thallium gallium ditelluride (space group I4/mcm, tetragonal), ISPIN = 1 by r2SCAN → formation energy -0.04 eV/atom
Cd$_{15}$MnN$_{32}$Si$_{16}$ (space group P1, triclinic) by r2SCAN → shear modulus 97 GPa, Young's modulus 248 GPa
rhombohedral germanium(II) selenide (space group R3m, rhombohedral) by r2SCAN+rVV10 → volume 22.9 Å³/atom [experimental value: GeSe (Pnma): volume 22.91 Å³/atom (diffraction)]
Hf7TiO16 (space group P-1), (11-3) surface by r2SCAN (remark: with the H2O split) → adsorption energy of H2O on a metal or metalloid ion -1.94 eV, adsorption energy of H2O on a metal or metalloid ion less that of NH3 -0.40 eV
MgSe$_{8}$Zn$_{7}$ (space group F-43m, cubic), (110) face by the study of adsorption in HSE06 (starting from r2SCAN's structures) (remark: on one of two sides that nearly tie) → adsorption energy of CO by HSE06 -0.40 eV
CoSc$_{2}$Si$_{2}$ (space group C2/m, monoclinic) by r2SCAN → bulk modulus 121 GPa
LiCa7(O2)8 (space group P1), (100) surface by r2SCAN (remark: may be polar) → surface energy 0.51 J/m2
Fe6CoGe (space group R3m) by r2SCAN → volume 11.7 Å³/atom
As$_{2}$Ir$_{2}$La (space group P4/nmm, tetragonal) by r2SCAN+rVV10 → volume 18.5 Å³/atom
spinel magnesium thioindate by r2SCAN → density 4.04 g/cm³, energy above competing phases -10 meV/atom, cohesive energy 3.65 eV/atom [experimental value: density 4.132 g/cm³ (spinel, X-ray density)]
GeHf$_{2}$ (space group I4/mcm, tetragonal) by PBEsol → magnetic moment 0.00 μB/atom
Ca$_{3}$Cu$_{4}$ (space group Immm, orthorhombic), (010) face, slab: large by r2SCAN → adsorption energy of F by r2SCAN -2.571 eV
HgS$_{2}$Zn (space group R3m, rhombohedral), (01-15) face by r2SCAN (remark: may be polar) → surface energy 0.43 J/m2
AgAlPd$_{2}$ (space group I4/mmm, tetragonal) by r2SCAN → formation energy -0.52 eV/atom
indium monophosphide, Zn replacing In by the study of a defect (r2SCAN+rVV10, against HSE06's band edges) → defect's formation energy in mid-gap, under the growth that favours it 0.30 eV
RuTm (space group Pm-3m, cubic) by r2SCAN → density 12.18 g/cm³, states at Fermi level 0.624 per eV per atom
Ca$_{8}$Cr$_{7}$F$_{40}$In (space group P-1, triclinic) by r2SCAN+U (remark: the magnetic order is undecided) → magnetic moment 0.05 μB/atom
MgSb$_{2}$Si (space group I-42d, tetragonal) by HSE06 → magnetic moment 0.00 μB/atom
B$_{8}$P$_{8}$RuSi$_{15}$ (space group C2, monoclinic) by HSE06 → calculated band gap 1.16 eV
potassium metaniobate (space group Amm2, orthorhombic), (100) face by r2SCAN → surface energy 0.92 J/m2
Fe$_{3}$Sc$_{2}$Si (space group P6$_{3}$/mmc, hexagonal), (10-11) face by r2SCAN → work function 3.30 eV
NbRe (space group Cmmm), (001) surface by r2SCAN → surface energy 3.12 J/m2
Ge$_{2}$O$_{6}$Zr (space group P-31m, trigonal) by r2SCAN+rVV10 → volume 10.4 Å³/atom
Ag$_{3}$NO$_{3}$Se (space group R3c, rhombohedral) by r2SCAN → magnetic moment 0.00 μB/atom
CdGaSbTe (space group R3m, rhombohedral) by HSE06 → calculated least direct gap 0.69 eV
CeScSi-type GeTbTi by r2SCAN → bulk modulus 91 GPa
gallium(III) antimonide, Ga-on-Sb antisite defect by r2SCAN+rVV10, against HSE06's band edges → defect's acceptor level, above the valence-band top 0.12 eV, defect's deepest level, from the nearer band edge 0.26 eV
SVPO (space group C2/m, monoclinic) by HSE06 (remark: without LO-TO splitting) → highest zone-center phonon 1088 cm-1
KFeC$_{6}$O$_{6}$N$_{3}$·4H$_{2}$O (space group P2/c, monoclinic) by HSE06 → calculated least direct gap 1.29 eV
MnSbTi (space group P4/nmm, tetragonal) by r2SCAN → shear modulus 42 GPa, Young's modulus 110 GPa
Au$_{4}$BaSn$_{12}$ (space group Im-3, cubic) by r2SCAN → magnetic moment 0.00 μB/atom
Ga$_{6}$LaPd (space group P4/mmm, tetragonal) by r2SCAN+rVV10 → elongation of the equilibrium shape 1.04, flatness of the equilibrium shape 1, share of the equilibrium shape on its main form of face 42 %, mean surface energy of the equilibrium shape 1.168 J/m², formation energy of a 5 nm particle -0.417 eV per atom, sphericity of the equilibrium shape 0.95